Simulation summary

With GW (G₀W₀@r²SCAN), we obtain for Hg₄PbSe₅ (Imm2) (in the PbHg₄S₅ lattice) (remark: doubtful: a control may not isolate what it is meant to, or may not be quite as described) a theoretical smallest direct gap of 1.227 eV.
With HSE06 hybrid DFT, we obtain for B3AlP3As (Amm2) (at 3 GPa) a theoretical smallest direct gap of 0.689 eV.
With HSE06 hybrid DFT, we obtain for Zn₃MgSeTe₃ (R3m) a theoretical smallest direct gap of 2.323 eV.
Calculations on orthorhombic SiS₂ (Ibam) (+1.5% [100] uniaxial strain) with DD-RSH-CAM yield a theoretical smallest direct gap of 5.668 eV.
Calculations on BeRbK₃Sb₂ (R3m) with HSE06 hybrid DFT yield a theoretical smallest direct gap of 1.644 eV.
With HISS, we obtain for TlSbF₄ (C2) (-2% equibiaxial strain in (001)) a theoretical smallest direct gap of 5.870 eV.
Calculations on ZnSn₃O₄ (Pm) with DD-r²SCANH yield a theoretical smallest direct gap of 2.482 eV.
Calculations on NaKRbAs (P6₃mc) (in the RbKNaSb lattice) with r²SCAN0 yield a theoretical smallest direct gap of 1.196 eV.
Calculations on Ga₂CdS₄ (I4̄) (in the CoGa₂S₄ lattice) with HSE06 hybrid DFT yield a theoretical smallest direct gap of 3.442 eV. Experimentally, unstrained Ga2CdS4 (I-4) has a smallest direct gap of 3.44 eV (optical absorption).
Calculations on Al2PAs (P-4m2) (at 8 GPa) with HSE06 hybrid DFT yield a theoretical smallest direct gap of 2.007 eV.
Calculations on Sc₂MgSiO₆ (R3) with HISS yield a theoretical smallest direct gap of 7.596 eV.
Calculations on InAl₃S₆ (R3) (in the Sc₃InS₆ lattice) with DFT-LDA yield a theoretical smallest direct gap of 1.238 eV.
Calculations on ScAlN2 (R-3m) with PBE0 yield a theoretical smallest direct gap of 4.627 eV.
With HSE06 hybrid DFT, we obtain for CuCsS (Cmcm) (+1.2% [010] uniaxial strain) a theoretical smallest direct gap of 2.692 eV.
Calculations on Ba3Sc2Cu2O5S2 (I4/mmm) with WC yield a theoretical smallest direct gap of 1.900 eV. Measurements on Ba3Sc2Cu2O5S2 (I4/mmm) find a band gap of 3.27 eV (powder, diffuse reflectance).
Calculations on Zn₂MgO₃ (I4̄m2) (-0.75% equibiaxial strain in (110)) with HSE06 hybrid DFT yield a theoretical smallest direct gap of 3.167 eV. When Zn2MgO3 (alloy, P63mc) is measured, the band gap is 3.99 eV (film, optical transmission).
With r2SCAN meta-GGA, we obtain for TaLaCaSrO₆ (Cm) a theoretical smallest direct gap of 4.396 eV.
With MN12-SX, we obtain for antifluorite K₂Te (+1.5% [001] uniaxial strain) a theoretical smallest direct gap of 2.233 eV.
With r2SCAN meta-GGA, we obtain for Zn₂Mg₃Te₅ (I4̄m2) (+2.25% [001] uniaxial strain) a theoretical smallest direct gap of 2.212 eV.
With MN15, we obtain for AuLaSe₂ (Pnnm) (-1.5% equibiaxial strain in (010)) a theoretical smallest direct gap of 3.614 eV.
Calculations on CIN (R3m) with HSE06+D3 yield a theoretical smallest direct gap of 5.850 eV.
Calculations on LaGaOSe2 (Aem2) with optB86b-vdW yield a theoretical smallest direct gap of 0.982 eV.
With PBE0+SOC, we obtain for InGa2Sb2As (Imm2) a theoretical smallest direct gap of 0.975 eV.
Calculations on GaPt₂Zr₂Sb (I4̄2d) with HSE06 hybrid DFT yield a theoretical smallest direct gap of 1.406 eV.
Calculations on AlGa₂P₃ (C222₁) with GW (G₀W₀@r²SCAN) yield a theoretical smallest direct gap of 2.322 eV.
Calculations on Sr₃GeO₅ (P4̄3m) (P = 20 GPa) with HSE06 hybrid DFT yield a theoretical smallest direct gap of 4.250 eV.
Calculations on wurtz-stannite CdCu₂SiSe₄ with HSE06 hybrid DFT yield a theoretical smallest direct gap of 1.590 eV.
With DD-r²SCANH, we obtain for PdBaO₃ (R3̄) (in the CaPdO₃ lattice) a theoretical smallest direct gap of 1.956 eV.
With HSE06 hybrid DFT, we obtain for Ba₄N₂HBr (R3̄m) (-0.75% equibiaxial strain in (0001)) a theoretical smallest direct gap of 2.054 eV.
With DD-RSH-CAM, we obtain for PbIn₂BaCl₆ (R3) (in the SrIn₂PbCl₆ lattice) a theoretical smallest direct gap of 4.710 eV.
With HSE06 hybrid DFT, we obtain for Mg₄RbP₂As (P4/mmm) a theoretical smallest direct gap of 2.162 eV.
Calculations on Al₂GaAs₃ (I4̄m2) (-2% [001] uniaxial strain) with DFT (PBEsol) yield a theoretical smallest direct gap of 1.112 eV.